β-Ag2Te [P21/c]
functional: SevenNet-l3i5 (machine-learned potential)
V/N: 23.5 Å3/atom
experiment: volume 22.61 Å³/atom (diffraction)

Ge5Si2C (11-20) surface [P3m1], 9.4 Å thick film
functional: DFT (PBE)
electron affinity χ: 4.35 eV

Cs2TiPCl (11-20) surface [P-6m2], 4.3 Å thick film
functional: DFT (PBEsol)
electron affinity χ: 2.35 eV

ordered In0.5Ga0.5As [P1]
functional: DFT (r2SCAN)
a: 4.165 Å
cell parameter along the b axis: 7.216 Å
lattice parameter c: 11.03 Å

Mo3S4SeTe [Cm], neutral Se-on-S antisite (site 2 of 4), relative to the pure elements, supercell of 27 atoms
functional: r2SCAN+D3(BJ)
defect formation energy: 0.46 eV

Ba3CaBi4S8F4, sheet
functional: DFT (PBE)
remark: doubtful
electron affinity χ: 4.47 eV

orthorhombic BaPbO3
functional: LAK
V/N: 16.4 Å3/atom
experiment: volume 15.44 Å³/atom (diffraction)

ZrSiC2 (11-20) surface [R3m], 8.2 Å thick film
functional: DFT (LDA)
remark: doubtful: it includes the strain energy of another functional's geometry
surface formation energy: 1.59 J/m2

PtPdTe4 [P21/c], neutral Pt vacancy, 24-atom cell, from the pure elements
functional: DFT (PBE)
remark: doubtful: it includes the strain energy of another functional's geometry
defect formation energy: 0.25 eV

Si3C5 [Cm]
functional: rev-vdW-DF2
V/N: 11.6 Å3/atom

1T-RhTe2 (10-10) surface, 10.2 Å thick film
functional: DFT (PBE)
remark: doubtful
density of electronic states g(E) within roughly 0.2 eV on either side of the Fermi level: 0.461 states/eV per atom

ordered InP0.6As0.2Sb0.2 [R3m]
functional: DFT (PBE)
enthalpy of formation: -0.18 eV atom⁻¹

ordered Ga0.6Al0.4As (100) surface [Imm2], 8.1 Å thick film
functional: rSCAN
E_vac − E_VBM: 5.45 eV

HfSn2Se6 [C2/m], nanosheet, layer number N = 1
functional: PBE+D3(BJ)
cleaving energy: 0.37 J/m2

fluorite-type NiSi2 (111) surface, 9.3 Å thick film
functional: DFT (PBE)
work function φ: 4.46 eV
experiment: NiSi2 (Fm-3m): work function 5.03 eV

CoPdNi (11-20) surface [P3m1], 5.3 Å thick film
functional: DFT (r2SCAN)
remark: doubtful: it includes the strain energy of another functional's geometry
surface formation energy: 1.88 J/m2